Calculated properties

Sn3Ge3As8 (R-3m) (at 1 GPa) was studied in CHGNet 0.3.0 (machine-learned potential), where its volume per atom equals 25.0 A^3/atom.

Within r²SCAN+D3(BJ), CsKGe2Br6 (Pm) (-1% uniaxial strain along [100]) is found to have a volume per atom of 34.8 A^3/atom.

Within DFT-PBE, HgSbTe2 (P-6m2) is found to have a volume per atom of 38.2 A^3/atom.

hexagonal InGaO$_{3}$ (under uniaxial strain of +3% in the [0001] direction) was studied in DFT (LDA), where its m$_{h}$* (harmonic average over directions) equals 1.731 m_0.

hexagonal diamond elemental silicon (P6$_{3}$/mmc) was studied in GW (G₀W₀@LDA), where its computed energy gap equals 1.02 eV. In experiments on it, the band gap is 1.2 eV (4-layer polytype, optical transmission).

Cs$_{2}$PbSnI$_{6}$ (Pmc2$_{1}$) ((001)-plane biaxial strain: -0.75%) was studied in DFT-PBE, where its computed min. direct gap equals 2.188 eV. As measured, Cs2PbSnI6 (alloy, Pnma) has a band gap of 1.35 eV (film, optical absorption onset).

Within PET-OMat-S+D3(BJ) (machine-learned potential), Cd4Al6O12S (I-43m) (-3% uniaxial strain along [111]) is found to have a strain energy of 4.057 meV per atom and a σ (uniaxial, tension positive) of -2.725 GPa.

Within DFT-PBEsol, TaVMoP$_{3}$ (P$\bar{6}$) is found to have a formation energy of -0.89 eV atom⁻¹.

Within DFT-PBE, In$_{2}$CuSn (Fm$\bar{3}$m) (remark: doubtful: it includes the strain energy of another functional's geometry) is found to have a formation energy of 0.25 eV atom⁻¹.

Within DFT-PBE, ordered Ga$_{0.6}$Al$_{0.4}$P (Imm2) is found to have a m$_{h}$* (harmonic average over directions) of 0.270 m_0.

Mg$_{6}$ZnO$_{7}$ (R$\bar{3}$m) was studied in DFT (r2SCAN), where its m$_{h}$* (harmonic average over directions) equals 1.638 m_0.

CsSn$_{2}$PCl$_{6}$ (P4/mmm) was studied in DFT-PBE, where its formation energy equals -0.66 eV atom⁻¹.